When K2SnI6 [P21/c] is calculated with PET-OMat-S (machine-learned potential), the arithmetic mean of the Voigt and Reuss shear moduli is 1.87 GPa, the Young's modulus E in the Hill approximation is 5.08 GPa, the E − E(Fm-3m) is -33.10 meV/atom, the isotropic Poisson ratio (VRH) is 0.360, the speed of sound (longitudinal, polycrystalline) is 1.475 km/s and the transverse wave speed c_T in a polycrystalline solid is 0.691 km/s.

When Cs2N2F [C2/m] is calculated with r2SCAN, the mean atomic volume is 25.8 Å³/atom.

When CoNb6 [I4/mmm] (+1.5% uniaxial strain along [001]) is calculated with r2SCAN, the mean atomic volume is 16.9 Å³/atom.

When C4H12Br4CuN2 [C2/c] (at 3 GPa) is calculated with HSE06+D3 (remark: without LO-TO splitting), the maximum zone-center phonon frequency (no LO-TO splitting) is 3306 cm^-1.

When TiNi6Ga [P4/mmm] (+5.4% shear strain between [100] and [001]) is calculated with PET-MAD-S 1.6 (machine-learned potential), the strain energy per atom is 12.82 meV/atom and the shearing stress is 6.857 GPa.

When lutetium pyrosilicate [C2/m] is calculated with r2SCAN, the arithmetic mean of the Voigt and Reuss shear moduli is 67.88 GPa, the Young's modulus E in the Hill approximation is 178.2 GPa, the isotropic Poisson ratio (VRH) is 0.312, the speed of sound (longitudinal, polycrystalline) is 6.336 km/s and the transverse wave speed c_T in a polycrystalline solid is 3.308 km/s. Measurements on Lu2Si2O7 (C2/m) find a Young's modulus of 198 GPa (beta (type C), ceramic, 300 K, nanoindentation).

When delta′-dititanium nitride (+1.2% uniaxial strain along [001]) is calculated with r2SCAN, the length of lattice vector a is 4.126 angstrom, the unit-cell edge length c is 8.970 angstrom, the volumetric mass density is 4.772 g/cm^3, the average nearest-neighbor distance ⟨d_NN⟩ is 2.065 angstrom, the shortest N–neighbor distance in the first coordination shell is 2.065 angstrom and the longest N bond length in the first coordination shell is 2.071 angstrom. Experimentally, unstrained Ti2N (P42/mnm) has a density of 4.91 g/cm³ (X-ray density). Experimentally, unstrained Ti2N (δ', I41/amd) has a = 4.144, c = 8.787 Å.

When ordered Al0.8Ga0.2As [I-4] is calculated with PBEsol+D3, the computed lowest direct band-gap energy E_dir is 1.783 eV.

When HgCd3S2Se2 [R3m] is calculated with PET-OMat-S (machine-learned potential), the K_0 is 48 GPa.

When ScBN2 [R3m] is calculated with SCAN, the mean atomic volume is 10.0 Å³/atom.

We ran r2SCAN on Al2PAs [R-3m] (on the lattice of Ga2PAs) and found that its average nearest-neighbor distance ⟨d_NN⟩ is 2.365 angstrom and its average distance from the Al site to its 4 nearest neighbors is 2.444 angstrom.

When Hg4Zn2SeTe5 [Cm] is calculated with Stillinger-Weber (force field), the K_0 is 48 GPa.

When MgAl2Nb6C3 [Cc] is calculated with HSE06 (remark: doubtful: it includes the strain energy of another functional's geometry), the ΔE_f is -0.58 eV per atom.

When HfMoO5 [Amm2] (at 2 GPa) is calculated with LDA, the electronic DOS in a window of about ±0.2 eV centered on the Fermi energy is 0.269 states/eV per atom.

When CoPtCu3Al3 [P4mm] (on the lattice of CoPtNi3Al3) is calculated with MS2, the electronic DOS in a window of about ±0.2 eV centered on the Fermi energy is 0.248 states/eV per atom, the spin polarization ratio near the Fermi energy is 8.84 % and the largest local spin magnetic moment μ_spin is 0.758 Bohr magnetons.

We ran PET-OMat-S (machine-learned potential) on Ga6NP5 [P3m1] and found that its arithmetic mean of the Voigt and Reuss shear moduli is 47.99 GPa, its Young's modulus E in the Hill approximation is 120.1 GPa, its c11 is 146.4 GPa, its c12 is 52.20 GPa, its c13 is 37.58 GPa and its c33 is 178.0 GPa.

We ran HSE06+BSE on Ca2MoO5 [C2] and found that its E_b^exc of the direct-exciton ground state is 1.944 eV, its lowest bright exciton energy is 3.076 eV and its n at 589 nm including e–h interaction is 1.990.

We ran PBEsol on Ti5Ga3 [Cmmm] and found that its K_0 is 128 GPa.

When NbHfPt2S8 [C2/m] is calculated with HSE06, the electronic DOS in a window of about ±0.4 eV centered on the Fermi energy is 0.182 states/eV per atom.

When TiCr2Ag9 [P4/mmm] (on the lattice of TiCr2Pt9) is calculated with LDA, the computed band gap is 0.00 eV.

We ran r2SCAN on CaCd5As4 [P-3m1] and found that its mean atomic volume is 23.8 Å³/atom.

We ran HSE06 on Au2CdTe2 [P21/m] and found that its computed band gap is 0.00 eV.

When IrCu11 [P-62m] (on the lattice of IrCo11) is calculated with PBEsol, the electronic DOS in a window of about ±0.4 eV centered on the Fermi energy is 0.409 states/eV per atom.

We ran vdW-DF-C09 on Ca2LuRuO6 [C2/m] and found that its magnetic moment per atom is 0.27 μB/atom.

When Zn4Hg3Se3Te4 [R3m] (-1% biaxial strain in the (0001) plane) is calculated with Stillinger-Weber (force field), the strain energy per atom is 1.476 meV/atom and the avg. in-plane stress (+ = tension) is -0.872 GPa.

We ran PBEsol on PbCu2SiTe4 [I222] (on the lattice of BaCu2SiTe4) and found that its median of the optical transition energies is 2.198 eV.

We ran PBEsol on Sb3S4 [P63/m] and found that its mean atomic volume is 24.0 Å³/atom.

When C20H12N4S4 [C2/c] is calculated with GW (G0W0@r²SCAN), the computed band gap is 2.70 eV.

When C20H8N2S4 [P21/c] (at 2 GPa) is calculated with r²SCAN+rVV10, the computed lowest direct band-gap energy E_dir is 2.038 eV.

When InAlBSb3 [P1] (Cm order with 71% unlike pairs) is calculated with PET-OMat-S (machine-learned potential), the mean atomic volume is 27.6 Å³/atom.

We ran EAM (force field) on Co4Pt3Ni3 [P3m1] (remark: without LO-TO splitting) and found that its maximum zone-center phonon frequency (no LO-TO splitting) is 308 cm^-1.

We ran PET-OMat-S (machine-learned potential) on MnAlB [C2/m] (+3.6% biaxial strain in the (001) plane, other dimensions held) and found that its strain energy per atom is 27.63 meV/atom and its avg. in-plane stress (+ = tension) is 10.45 GPa.